Simulation summary

At the r2SCAN+D3(BJ) level, Y2SeO5 (space group #39) shows a cell volume per atom of 14.2 Å3/atom. At the DFT-PBEsol level, NiPtSe2 (space group #58) (with the lattice vectors of NiPdSe2) shows a calculated band gap of 0.00 eV. At the hybrid DFT (HSE06) level, AgGaSe2O8 (space group C2/m) shows a calculated minimum vertical band gap of 3.400 eV. According to DFT (r2SCAN), Y12AlSn3 (space group #123) has a density of states within about 0.4 eV of the Fermi energy of 1.273 states/eV per atom. At the DFT-PBEsol level, Cu2ZnO4 (space group #88) (remark: doubtful) shows a hole effective mass (harmonic mean over directions) of 3.641 mₑ. At the hybrid DFT (HSE06) level, CsSbTe2 (space group #160) shows a calculated band gap of 1.10 eV. At the MACE-MPA-0 (machine-learned potential) level, VWMoMn (space group P42/mmc) shows a cell volume per atom of 14.3 Å3/atom. According to TM, ScNbMnFe (space group #216) has a calculated band gap of 0.00 eV. According to DFT (r2SCAN), PrAg7O12 (space group #204) has a lattice parameter a of 7.851 angstrom, a density of 7.465 g/cm^3, an average nearest-neighbour interatomic distance of 2.085 angstrom, a minimum first-shell distance around Pr of 2.705 angstrom and a maximum distance from Pr to its first-shell neighbors of 2.705 angstrom. According to CAM-B3LYP, Ca2NiPdO6 (space group #148) (R-3-ordered, unlike-pair fraction 0%) (remark: doubtful: it includes the strain energy of another functional's geometry) has a ΔE vs. R3 order of 6.313 meV per atom. According to GAM, V4Ta5 (space group #139) (with the lattice vectors of V4W5) has a density of states within about 0.2 eV of the Fermi energy of 1.399 states/eV per atom. According to revTPSS, Fe3As (space group #221) has an E_f of -0.07 eV per atom. At the DFT (LDA) level, RbKHgTe (space group #216) shows an E_f of -0.74 eV per atom. According to TM, ZrTiSn2S8 (space group C2/m) (remark: doubtful) has a hole effective mass (harmonic mean over directions) of 0.403 mₑ. According to DFT (r2SCAN), cubic CaSiO3 perovskite (space group Pm-3m) (-0.75% biaxial strain in the (001) plane) has an electron band mass of 0.39 mₑ. According to r2SCAN+D3(BJ)-ATM, C5H11NO2 (space group #14) (external pressure of 2 GPa) has a cell volume per atom of 7.3 Å3/atom. In experiments on C5H11NO2 (P21/c) at ambient pressure, the volume is 8.79 Å³/atom (100 K, diffraction). At the DFT-PBEsol level, CsInVCl6 (space group #149) (++−− spin pattern) shows an average nearest-neighbour interatomic distance of 2.552 angstrom. At the DFT (r2SCAN) level, AgCd2GaSe4 (space group Pm) shows a cell volume per atom of 27.3 Å3/atom. At the DFT-PBEsol level, SrCaTi4O10 (space group P1) (remark: doubtful) shows a hole effective mass (harmonic mean over directions) of 3.957 mₑ. According to PET-OMat-S (machine-learned potential), AlNb4Mo5 (space group #123) has a cell volume per atom of 16.7 Å3/atom. At the hybrid DFT (HSE06) level, ScPdSn (space group #189) (+2% uniaxial deformation along [0001]) shows a calculated band gap of 0.00 eV. At the DFT (r2SCAN) level, Pt5Sn2 (space group #123) shows a cell volume per atom of 17.6 Å3/atom. At the DFT-PBEsol level, Mn2Pb (space group #189) shows a total magnetic moment per atom of 2.16 μB/atom. At the LDA+U+SOC level, a 2D slab of AmOBr (isotropic in-plane strain of +2.25%) shows an E_vac − E_VBM of 6.45 eV. At the DFT (r2SCAN) level, Sn2Te3 (space group #1) (biaxially strained by +1% in the (001) plane) shows an energy relative to the unstrained structure of 0.577 meV per atom and an avg. in-plane stress (+ = tension) of 0.269 GPa. According to SevenNet-0 (machine-learned potential), Li3PO4 (space group I-42m) has an incompressibility of 68 GPa. At the vdW-DF2 level, HfW2Se8 (space group #164) shows a calculated minimum vertical band gap of 0.627 eV. According to EAM (force field), TaCo8 (space group #139) has a Hill-averaged shear modulus G_H of 67.35 GPa, a Young's modulus (Voigt–Reuss–Hill average) of 180.4 GPa, a second-order elastic constant C11 of 288.4 GPa, a second-order elastic constant C12 of 102.8 GPa, a second-order elastic constant C13 of 165.6 GPa and a second-order elastic constant C33 of 237.5 GPa. According to DFT-PBEsol, K2Na2PoSe (space group #129) (remark: without LO-TO splitting) has an ω_max(Γ) of 202 cm⁻¹. According to DFT-PBEsol, B1 CdO (biaxially strained by -0.8% in the (001) plane) has a density of states within about 0.2 eV of the Fermi energy of 0.190 states/eV per atom, an average Fermi velocity of 2.321 10⁵ m/s, an energy relative to the unstrained structure of 1.189 meV per atom and an avg. in-plane stress (+ = tension) of -1.762 GPa. According to rev-vdW-DF2, Hf2ZrSn2Te10 (space group #164) has a cell volume per atom of 30.8 Å3/atom. According to DFT (r2SCAN), Ti3TaC3 (space group Cmcm) (+1.6% biaxial strain in the (010) plane) has a maximum distance from Ta to its first-shell neighbors of 2.209 angstrom and an ε_⊥ (normal to the (010) plane) of -0.995 %.